DFT results

FeTaO4 (I-4m2) | r2SCAN+rVV10 | atomic volume: 12.2 Å³ per atom
IrPtW2 (Pmmm) | LDA | atomic volume: 14.6 Å³ per atom
AsB3PSb (Cm) | PBEsol | atomic volume: 14.2 Å³ per atom
AgVZr (P4/nmm) | HSE06 | atomic volume: 17.9 Å³ per atom
HgSb4Sn2Zn (I-4) | HSEsol | atomic volume: 32.1 Å³ per atom
Al2InP3 (I-4m2), +2% uniaxial strain along [001] | LDA | atomic volume: 21.9 Å³ per atom
Ge3Sn3C2 (Pmm2) | HSE06 | atomic volume: 19.8 Å³ per atom
GeN4SnZn2 (I-4) | r2SCAN | atomic volume: 12.4 Å³ per atom
Mg2Ge2P3N (C2) | PET-OMAD-S (machine-learned potential) | atomic volume: 18.8 Å³ per atom
beryllium oxide (BeO) (P63/m), at 4.5 GPa | PET-OMat-S+D3(BJ) (machine-learned potential) | atomic volume: 7.9 Å³ per atom; vs measured: BeO (P63mc) at ambient pressure: volume = 6.90 Å³/atom (diffraction)
LaCuSe2 (Pmma) | MS0 | atomic volume: 27.5 Å³ per atom; vs measured: LaCuSe2 (P21/c): volume = 23.06 Å³/atom (diffraction)
AuBaGa2Mg (Imm2) | r2SCAN+SOC | atomic volume: 23.5 Å³ per atom
Mo5Nb2Ta (I4/mmm) | PBEsol | atomic volume: 16.1 Å³ per atom
phosphorus trifluoride (PF3) (Ama2), at 1.5 GPa | r2SCAN+D3(BJ)-ATM | atomic volume: 15.0 Å³ per atom
Cd3Mg2SSe4 (R3m), -0.75% biaxial strain in the (0001) plane | vdW-DF2 | atomic volume: 29.2 Å³ per atom
Cd7S2Se3Te2 (R3m) | PBEsol | atomic volume: 28.7 Å³ per atom
Ta2Mo3W (Cmmm) | PET-OMat-S (machine-learned potential) | atomic volume: 16.5 Å³ per atom
N2SeTh2 (P-3m1), +2% uniaxial strain along [1-100] | PBEsol+SOC | atomic volume: 19.8 Å³ per atom
Cd2MgSe3 (Cmc21) | HISS | atomic volume: 27.7 Å³ per atom
CuPd2Sn4 (R-3m), at 4 GPa | HISS | atomic volume: 19.8 Å³ per atom
RbIrS2 (R-3m) | optB88-vdW | atomic volume: 21.3 Å³ per atom
Gd2S3-type scandium oxide | SevenNet-l3i5 (machine-learned potential) | atomic volume: 10.7 Å³ per atom; vs measured: Sc2O3 (Ia-3): volume = 11.92 Å³/atom (diffraction)
LaMgPt2Sc (F222) | PET-MAD-S 1.6 (machine-learned potential) | atomic volume: 21.8 Å³ per atom
ordered PtS1.5Te0.5 (P3m1), +3% biaxial strain in the (0001) plane | BEEF-vdW (remark: doubtful: it relaxed to a cell whose proportions differ from the given one's by over 8%) | atomic volume: 21.9 Å³ per atom
Ir2Sn2Zn (C2/m) | r2SCAN | atomic volume: 18.1 Å³ per atom
GeO8Si2Sn (Cmmm) | r2SCAN+rVV10 | atomic volume: 9.1 Å³ per atom
CaPdO3 (C2/m) | r2SCAN+D3(BJ)-ATM | atomic volume: 12.4 Å³ per atom
Hg3S2Se (Immm) | r2SCAN | atomic volume: 21.9 Å³ per atom
rutile molybdenum dioxide (P42/mnm) | MACE-MPA-0 (machine-learned potential) | atomic volume: 12.2 Å³ per atom; vs measured: volume = 11.02 Å³/atom (diffraction)
YbNi2Si2 (I4/mmm), +0.75% biaxial strain in the (100) plane | MACE-MPA-0 (machine-learned potential) | atomic volume: 15.4 Å³ per atom
GePbSi4 (Cm) | r2SCAN | atomic volume: 23.2 Å³ per atom
GaMg2Ru (P63/mmc) | MACE-MPA-0 (machine-learned potential) | atomic volume: 18.1 Å³ per atom